DFT results

ordered In$_{0.5}$Ga$_{0.5}$Sb (space group P3m1) | PET-OMat-S (machine-learned potential) | arithmetic mean of the Voigt and Reuss shear moduli: 20.84 GPa | E$_{VRH}$: 53.04 GPa | elastic stiffness c11: 68.15 GPa | elastic stiffness c12: 27.96 GPa | elastic stiffness c13: 18.82 GPa | elastic stiffness c33: 82.81 GPa
MgAg$_{2}$GeTe$_{4}$ (space group I$\bar{4}$), (001) biaxial strain, ε = -0.8% | DFT (PBEsol) | unit-cell edge length a: 6.251 Å | unit-cell edge length c: 12.59 Å | mass density: 5.557 g/cm³ | avg. NN distance r$_{NN}$: 2.666 Å | shortest Ge–X distance (X in the first shell): 2.618 Å | longest Ge bond length in the first coordination shell: 2.618 Å
LiNiO$_{6}$Cl (space group P312), (11$\bar{2}$0) in-plane biaxial strain of +2%, no out-of-plane cell relaxation | PET-MAD-S 1.6 (machine-learned potential) | energy relative to the unstrained structure: 5.047 meV/atom | average in-plane stress (σ$_{xx}$ + σ$_{yy}$)/2 (tensile > 0): 4.037 GPa
ordered In$_{0.5}$GaAl$_{0.5}$O$_{3}$ (space group R3), (0001) biaxial strain, ε = -4.5% | PBE+D3 | average electron effective mass: 0.28 m_0
SrNbO$_{2}$Se (space group P4/mmm) | rSCAN | electronic density of states near the Fermi level (within about 0.2 eV): 0.295 states/eV per atom
Cd$_{2}$SnZnO$_{4}$ (space group Pm), (001) biaxial strain, ε = +1.2% | PBE+D3(BJ) | energy relative to the unstrained structure: 1.411 meV/atom | average in-plane stress (σ$_{xx}$ + σ$_{yy}$)/2 (tensile > 0): 1.305 GPa
In$_{2}$AlPAs$_{2}$ (space group I$\bar{4}$m2) | DFT-LDA | transverse elastic wave velocity in the polycrystal: 2.660 km s⁻¹ | θ$_{D}$ from the mean sound velocity: 302.6 K
ordered W$_{0.5}$Mo$_{0.5}$Se$_{1.75}$Te$_{0.25}$ (space group Pm) | SCAN | average electron effective mass: 0.71 m_0
ordered Si$_{0.5}$Ge$_{0.5}$NF (space group Cmmm) | DFT-LDA (remark: doubtful: it includes the strain energy of another functional's geometry) | formation energy from the elements: -1.37 eV/atom
phosgenite-type Pb$_{2}$CO$_{3}$Br$_{2}$, 5 GPa | DFT (PBEsol) | cell volume per atom: 17.8 Å³ per atom; vs observed: Pb2CO3Br2 (P4/mbm) at ambient pressure: volume 19.67 Å³/atom (diffraction)
ordered MgZr$_{0.5}$Ti$_{0.5}$O$_{3}$ (space group P4/mmm) | rSCAN (remark: doubtful) | directionally averaged hole effective mass (harmonic mean): 1.599 m_0
ordered BaZr$_{0.5}$Ti$_{0.5}$O$_{3}$ (space group P4/mmm), (001) biaxial strain, ε = +2% | DFT (PBE) (remark: doubtful) | directionally averaged hole effective mass (harmonic mean): 1.337 m_0